Simulation summary

BaMgSeSO8 (R3) (at 7.5 GPa) was studied in r²SCAN, where its V/N equals 12 A^3/atom.

Within HSE06, BeMg3S4 (I-42m) (on the lattice of BeCd3S4) is found to have a calculated band-gap energy of 4.3 eV.

Ge5Se7 (C2/m) (on the lattice of Sn5Se7) was studied in PBEsol, where its avg. NN distance rNN equals 2.555 Å and its avg. 1NN shell distance (Ge site) equals 2.907 Å.

Pb5Se4Te (I4/mmm) was studied in HSE06, where its calculated band-gap energy equals 0.7 eV.

Within HSE06, Na2Nb2Se3Te (P3m1) is found to have a V/N of 21 A^3/atom.

Within PET-MAD-S 1.6 (machine-learned potential), Mg3RuPd2InGa2 (Amm2) is found to have a V/N of 17 A^3/atom.

Within HSE06, Li2ReCl6 (P-31m) (remark: not the ground state) is found to have a calculated band-gap energy of 2.8 eV.

Experiment gives Sn (I41/amd) a volume of 27.06 Å³/atom (298 K, diffraction). bcc Sn (Im-3m) was studied in WC, where its V/N equals 26 A^3/atom.

Within TM, VAu (P21/m) (remark: doubtful) is found to have a density of states N(E) averaged over approximately EF ± 0.2 eV of 0.758 states/eV per atom and an average Fermi velocity of 3.260 10⁵ m/s.

Within HSE06+D3, InGa7Se5S3 (P3m1) (at 3 GPa) is found to have a calculated band-gap energy of 1.7 eV.

Within PET-OMat-S (machine-learned potential), ReZrSe4 (Cmmm) is found to have a softest optical mode frequency at q = 0 (negative if unstable) of 19.61 cm⁻¹.

Within PBEsol, CoPTe (P213) (remark: doubtful) is found to have a static dielectric constant of 41.